Within DFT (PBEsol), In3ScN4 (space group P3m1) is found to have a mean atomic volume of 15 Å3/atom.
Within DFT-LDA, WCrO6 (space group P2_1/m) (+3% biaxial strain in the (001) plane) is found to have a harmonic mean of the directional hole effective masses of 1.925 mₑ.
Within GW (G0W0 from PBE), 1T-HfSe2 (space group P-3m1) (at 1 GPa) is found to have a computed E_gap of 1.0 eV. Measurements on HfSe2 (P-3m1) at ambient pressure find a band gap of 1.1 eV.
Cu was studied in DFT (PBE), where its compression modulus equals 139 GPa. Measurements on it find a bulk modulus of 138 GPa (fcc).
BaPbO3 (space group Imma) (+1% uniaxial strain along [100], other dimensions held) was studied in PET-OMAD-S (machine-learned potential) (remark: without LO-TO splitting), where its highest-frequency Γ mode without LO–TO splitting equals 565 cm-1.
Within DFT (PBEsol), Mg3Ag4In (space group R-3m) is found to have a mean atomic volume of 18 Å3/atom.
CaZnO2 (space group P-6m2) was studied in DFT (PBEsol), where its computed E_gap equals 0.7 eV.
InB3N4 (space group Imm2) (at 3 GPa) was studied in rev-vdW-DF2, where its length of lattice vector a equals 2.689 Å, its lattice parameter c equals 5.131 Å, its crystal density equals 4.182 g/cc, its average nearest-neighbor distance ⟨d_NN⟩ equals 1.529 Å and its average nearest-neighbor distance at the 3-coordinate In site equals 1.889 Å.